Comparing methods with experiment: lattice constant a

ZnP4 (P41212). Calculations give 5.013 Å with r2SCAN and 4.965 Å with PBEsol. Measurements give 5.015 Å.

La2NiO4 (I4/mmm). Calculations give 5.482 Å with HSE06, 3.831 Å with PBE, 3.885 Å with r2SCAN and 3.913 Å with PBEsol. In the lab it is 3.876 Å (diffraction), 3.869 Å (diffraction) and 3.855 Å (K2MgF4 type).

vacancy-ordered double perovskite Cs2PdCl6. Calculations give 10.55 Å with PBE. Experiment gives 10.16 Å (K2PtCl6 type).

CaLi2 (Fd-3m). Calculations give 8.499 Å with LDA, 8.807 Å with r2SCAN and 8.672 Å with PBEsol. Measurements give 8.856 Å (diffraction).

Ge3Bi2Te6 (R-3m). Calculations give 4.283 Å with r2SCAN+rVV10. Measurements give 4.278 Å (trigonal).

LaCo9Si4 (I4/mcm). Calculations give 7.758 Å with PBE. In the lab it is 7.833 Å (tetragonal LaFe9Si4-type, single crystal, 300 K, single-crystal X-ray diffraction).

BaCoS2 (P4/nmm). Calculations give 4.299 Å with PBEsol. Experiment gives 4.568 Å (diffraction).

SrFe2As2 (I4/mmm). Calculations give 3.944 Å with PBE, 3.973 Å with r2SCAN, 4.027 Å with BLYP, 3.929 Å with PBEsol, 3.892 Å with PBE+D3, 3.893 Å with LDA, 3.921 Å with AM05 and 3.993 Å with HSE06. In the lab it is 3.92 Å (tetragonal, 300 K), 3.928 Å (tetragonal ThCr2Si2-type (122), powder X-ray diffraction) and 3.929 Å (ThCr2Si2 type, single crystal, 250 K, single-crystal x-ray diffraction).

D022 VPd3 (I4/mmm). Calculations give 3.856 Å with r2SCAN and 3.814 Å with PBEsol. Measurements give 3.847 Å (diffraction).

rock-salt YTe (Fm-3m). Calculations give 6.071 Å with PBEsol, 6.168 Å with PBE and 6.165 Å with r2SCAN. Experiment gives 6.114 Å (diffraction) and 6.103 Å (powder X-ray diffraction).

Ba2CuO2Br (R-3m). Calculations give 4.278 Å with PBEsol, 4.302 Å with r2SCAN and 4.236 Å with LDA. Measurements give 4.281 Å.

Cs2OsCl6 (Fm-3m). Calculations give 10.28 Å with r2SCAN. Experiment gives 10.21 Å and 10.23 Å (cubic).

CsCl-type CsAu. Calculations give 4.289 Å with r2SCANh, 4.381 Å with HSE06, 4.046 Å with LDA, 4.372 Å with PBE, 4.182 Å with vdW-DF-cx, 4.373 Å with PBE0, 4.28 Å with r2SCAN and 4.214 Å with vdW-DF3-opt2. Experiment gives 4.263 Å (CsCl type), 4.262 Å (CsCl type) and 4.258 Å (293 K, diffraction).

HfOS (P213). Calculations give 5.695 Å with PBE, 5.629 Å with PBEsol and 5.681 Å with r2SCAN. Experiment gives 5.682 Å (single crystal, X-ray diffraction).

Sb8Te3 (R-3m). Calculations give 4.323 Å with r2SCAN+rVV10 and 4.311 Å with r2SCAN+D3(BJ). Experiment gives 4.271 Å (powder, 90 K, diffraction).

Li3PrBi2 (P-3m1). Calculations give 4.641 Å with PBEsol. Measurements give 4.667 Å (200 K, diffraction).